Crystal & Space group & System & Method & Remark & Result & experiment \\
\hline
Ca$_2$Ba$_2$Sb$_2$Se & I4/mmm & - & SevenNet-0 (machine-learned potential) & - & shear modulus (Hill average) 11.27 GPa; Young's modulus (Hill average) 29.51 GPa; elastic constant C11 58.36 GPa; elastic constant C12 10.32 GPa; elastic constant C13 8.61 GPa; elastic constant C33 59.44 GPa & - \\
Al$_3$Ni$_3$PtCo & Amm2 & under biaxial strain of +1.5% in the (010) plane & r²SCAN & - & calculated band gap 0.0 eV & - \\
Sn$_3$Ag$_2$Ni$_2$ & Amm2 & - & HSE03 & - & density of states within about 0.2 eV of the Fermi level 0.425 states/eV per atom & - \\
Cu4CoAl5 & P4/mmm & - & PBEsol & - & magnetic moment 0.0 μB per atom & - \\
MgCu$_2$SiSSe$_3$ & Cm & - & r²SCAN & - & mean distance from the Mg site to its 4 nearest neighbours 2.556 Å & - \\
FeCrH & Pmma & (100) in-plane biaxial strain of +1.5%, no out-of-plane cell relaxation & LAK & - & density of states within about 0.2 eV of the Fermi level 0.735 states/eV per atom & - \\
CrNi6Sn & P4/mmm & - & r²SCAN & - & density of states within about 0.2 eV of the Fermi level 0.993 states/eV per atom; spin polarisation near the Fermi level 48.53 %; largest spin moment on one atom 2.599 μB & - \\
Zn$_2$AgMgSe$_4$ & Ama2 & - & PET-OMat-S (machine-learned potential) & - & shear modulus (Hill average) 12.68 GPa; Young's modulus (Hill average) 35.06 GPa; Poisson's ratio (Hill average) 0.383; longitudinal speed of sound in a polycrystal 3.746 km/s; transverse speed of sound in a polycrystal 1.633 km/s; elastic Debye temperature 187.1 K & - \\
AlAg$_2$PbSe$_4$ & I222 & - & LDA & - & calculated band gap 0.0 eV & - \\
Cd$_5$Mg$_2$STe$_6$ & Cm & -1% strain applied along the [010] axis & r²SCAN & - & lattice constant a 32.52 Å; lattice constant b 4.507 Å; lattice constant c 6.434 Å; density 5.057 g/cm³; mean distance to the nearest neighbour 2.723 Å; shortest distance from Cd to its first shell of neighbours 2.579 Å & - \\
Ti2SnPtS8 & P2/m & +1% biaxial strain in the (001) plane, other dimensions held & rev-vdW-DF2 & - & density of states within about 0.4 eV of the Fermi level 0.250 states/eV per atom; energy relative to the unstrained cell 1.664 meV/atom; mean in-plane stress, positive in tension 1.542 GPa & - \\
Cu$_5$Pt$_4$Co$_3$ & P3m1 & at the lattice parameters of Co$_3$Ag$_4$Cu$_5$ & r²SCAN & - & magnetic moment 0.5 μB per atom & - \\
NbCuO$_3$ & P2$_1$/c & under biaxial strain of -0.8% in the (100) plane & r²SCAN & - & onset of strong absorption (10 per μm) 1.609 eV; reflectance at 589 nm 34.06 %; refractive index at 589 nm 3.129; extinction coefficient at 589 nm 1.390; refractive index at 193 nm 2.027; extinction coefficient at 193 nm 1.449 & - \\
TiMg$_2$GeO$_6$ & C2/m & - & r²SCAN & - & calculated band gap 2.7 eV & - \\
NiGe$_2$F$_6$ & C2/m & - & MS1 & doubtful: it includes the strain energy of another functional's geometry & formation energy -2.0 eV per atom & - \\
Ta$_2$PbBaSe$_6$ & P4/mmm & - & PBEsol & doubtful & density of states within about 0.2 eV of the Fermi level 0.379 states/eV per atom & - \\
Ag3Pd2Sn & C2 & at 5 GPa & AM05 & - & density of states within about 0.2 eV of the Fermi level 0.343 states/eV per atom & - \\
NaMoIn2F6 & Fm-3m & - & mBJ & - & electron effective mass 0.54 electron masses & - \\
Fe$_2$CaSrO$_4$ & I4/mmm & - & r²SCAN & - & formation energy -2.2 eV per atom & - \\
TiNaSe$_4$ & P2$_1$/c & under biaxial strain of +3% in the (010) plane & PET-MAD-S 1.6 (machine-learned potential) & - & volume 26 Å³ per atom & unstrained TiNaSe4 (P21/c): volume = 23.86 Å³/atom (diffraction) \\
Cd$_4$FeHf & F$\bar{4}$3m & - & r²SCAN & not the ground state & formation energy 0.4 eV per atom & - \\
Sc$_2$SbTe & Pmmn & - & r²SCAN+D3(BJ)-ATM & - & density of states within about 0.2 eV of the Fermi level 0.453 states/eV per atom & - \\
PbSi$_4$C$_7$ & Amm2 & - & r²SCAN & - & calculated band gap 0.0 eV & - \\
MgCuNiIn & F-43m & - & PBEsol & - & density of states within about 0.2 eV of the Fermi level 0.372 states/eV per atom; mean Fermi velocity 8.751 10⁵ m/s; shear modulus (Hill average) 44.27 GPa; Young's modulus (Hill average) 116.9 GPa; elastic constant C11 132.3 GPa; elastic constant C12 96.29 GPa & - \\
NbAlSr$_2$O$_6$ & Fm$\bar{3}$m & (111) in-plane biaxial strain of +2.25%, no out-of-plane cell relaxation & HISS & - & calculated band gap 5.2 eV & - \\
BiAg$_2$Pd$_3$ & Cmmm & - & revTPSS & - & calculated band gap 0.0 eV & - \\
Bi$_2$MgEu & I4/mmm & - & PBEsol & - & bulk modulus 38 GPa & - \\
Sn$_2$Ta & Fddd & - & SevenNet-0 (machine-learned potential) & - & shear modulus (Hill average) 22.88 GPa; Young's modulus (Hill average) 63.15 GPa; Poisson's ratio (Hill average) 0.380; longitudinal speed of sound in a polycrystal 3.389 km/s; transverse speed of sound in a polycrystal 1.492 km/s; elastic Debye temperature 177.6 K & - \\
AgCsC$_2$ & P4$_2$/mmc & - & evGW0@r²SCAN & - & calculated smallest direct gap 4.455 eV & - \\
CrNb$_5$ & Cmmm & (001) in-plane biaxial strain of +2%, no out-of-plane cell relaxation & r²SCAN & - & density of states within about 0.2 eV of the Fermi level 1.258 states/eV per atom; energy relative to the unstrained cell 15.28 meV/atom; mean in-plane stress, positive in tension 7.397 GPa & - \\
Ba3RhC3N3 & P63/m & -1.6% uniaxial strain along [11-20] & HSE06 & - & calculated band gap 1.0 eV & - \\
PdPt$_7$ & Fm$\bar{3}$m & under an applied pressure of 6 GPa & revTPSS & - & density of states within about 0.2 eV of the Fermi level 1.815 states/eV per atom & - \\